First-principles data

fluorite CdF2 [Fm-3m] by HSE06@PBE → calculated direct band gap 5.508 eV; vs measured: smallest direct gap 8.4 eV
vacancy-ordered double perovskite Cs2PtI6, under biaxial strain of +0.8% in the (111) plane by r²SCAN → ΔE vs. the undeformed cell 0.377 meV/atom, avg. in-plane stress (+ = tension) 0.169 GPa
InAgSi2O6 [I-42m] by r²SCAN → cell volume per atom 9.2 Å³ per atom
InGaSe2, 2D sheet, isotropic in-plane strain of +4% by GGA-PBEsol → EA 4.85 eV
NaLi7O4 [P-43m], +3% shear deformation between [110] and [001] by HSE06@PBE → calculated direct band gap 6.029 eV
InGaSSe [P-6m2], under uniaxial strain of -3% in the [1-100] direction by HSE06@PBE → calculated direct band gap 1.521 eV
Ge3NbO8 [P-4m2] by SCAN (remark: doubtful) → density of states within about 0.4 eV of the Fermi energy 0.203 states/eV per atom
ReO3 [P6322], +1.5% biaxial strain in the (0001) plane by GGA-PBEsol → density of states within about 0.2 eV of the Fermi energy 0.214 states/eV per atom, ΔE vs. the undeformed cell 4.779 meV/atom, avg. in-plane stress (+ = tension) 4.505 GPa
InAg3O2 [Cmme], at 6 GPa by r²SCAN → longest Ag–neighbour distance in the first coordination sphere 2.116 Å, relative volume change -13.06 %
ZrGeO4 [P-4m2] by GGA-PBE (remark: doubtful) → directional harmonic mean hole mass ⟨1/m_h*⟩⁻¹ 1.624 mₑ
HfNb3Se8 [Cmmm] by GGA-PBEsol → mass density 6.444 g/cm^3, average nearest-neighbour interatomic distance 2.532 Å, a-axis length 8.957 Å, b-axis length 8.971 Å, cell parameter along the c axis 6.984 Å, average Se-site bond length (3 nearest neighbors) 2.574 Å
BaPbSn2O6 [Pmm2] by GGA-PBEsol → Θ_D (elastic) 439.4 K
Ge3Si3N8 [Pm], -3% biaxial strain in the (001) plane, other dimensions held by GGA-PBE (remark: doubtful) → directional harmonic mean hole mass ⟨1/m_h*⟩⁻¹ 8.890 mₑ
Mo2SeS3 [P3m1], under biaxial strain of +0.8% in the (0001) plane by LDA → electron band mass 0.63 mₑ
PtNiGeSi [Pm] by PET-OMat-S (machine-learned potential) → cell volume per atom 14.5 Å³ per atom
BaSrTiPbO6 [Pmm2], +2.4% biaxial strain in the (001) plane, other dimensions held by r²SCAN (remark: doubtful) → directional harmonic mean hole mass ⟨1/m_h*⟩⁻¹ 1.300 mₑ
InGaO3 [R-3] by r²SCAN → a-axis length 5.238 Å, cell parameter along the c axis 14.14 Å, mass density 6.895 g/cm^3, average nearest-neighbour interatomic distance 1.989 Å, minimum first-shell coordination distance d_min of Ga 1.958 Å, longest Ga–neighbour distance in the first coordination sphere 2.069 Å
HfNbIr2O8 [C2/m], under uniaxial strain of -1% in the [001] direction by GGA-PBEsol → cell volume per atom 11.3 Å³ per atom
LiCaSb [P4/nmm], under biaxial strain of +3% in the (001) plane by PET-OMat-S+D3(BJ) (machine-learned potential) → lowest zone-center optical phonon frequency (negative if imaginary) 84.24 cm^-1
α-quartz GeO2 [P3221] by rigid-ion Morse (force field) → energy difference ΔE with respect to the P6222 phase -0.40 meV/atom
MgCoTi2O6 [R3], under uniaxial strain of +1.2% in the [1-100] direction by rigid-ion Morse (force field) → cell volume per atom 10.6 Å³ per atom
LiAgGa2S4 [I-42m] by PBEsol+D3 (remark: doubtful: the differences between the cells may be largely numerical noise or rounding) → electron band mass 0.23 mₑ
Ti3B2Si [P63/mmc] by r²SCAN → density of states within about 0.4 eV of the Fermi energy 0.526 states/eV per atom
Co2Ni3Cu2 [R3m], -3% biaxial strain in the (0001) plane by PW91 → density of states within about 0.2 eV of the Fermi energy 0.945 states/eV per atom, spin polarisation in the vicinity of the Fermi level -62.31 %, largest local magnetic moment (spin contribution) 1.718 Bohr magnetons
Sn4S3Se, 2D sheet by GGA-PBE → calculated direct band gap 1.007 eV
thortveitite (Sc2Si2O7), under biaxial strain of -1% in the (001) plane by rigid-ion Morse (force field) → cell volume per atom 11.5 Å³ per atom; vs measured: unstrained Sc2Si2O7 (C2/m): volume 11.47 Å³/atom (diffraction)
BaPd2Bi2 [P4/mmm] by MACE-MPA-0 (machine-learned potential) (remark: doubtful: it relaxed to a cell whose proportions differ from the given one's by over 8%) → compression modulus 34 GPa
ErNbO4 [I-4m2] by GGA-PBE → a-axis length 4.023 Å, cell parameter along the c axis 11.03 Å, mass density 6.030 g/cm^3, average nearest-neighbour interatomic distance 2.022 Å
IrCo3Si4 [R3], under uniaxial strain of +2% in the [0001] direction by GGA-PBE → cell volume per atom 11.7 Å³ per atom
Al3PAs2 [Imm2], under uniaxial strain of +2% in the [100] direction by PET-OMat-S (machine-learned potential) → cell volume per atom 22.8 Å³ per atom
TaP [P-6m2], on the lattice of MoP by PET-MAD-S 1.6 (machine-learned potential) → compression modulus 270 GPa; vs measured: unstrained TaP (I41md): bulk modulus 225 GPa (synchrotron XRD in a diamond anvil cell)
CdHgS2 [P3m1], under uniaxial strain of +2% in the [0001] direction by GW (G0W0 from PBE) → calculated VBM–CBM gap 0.67 eV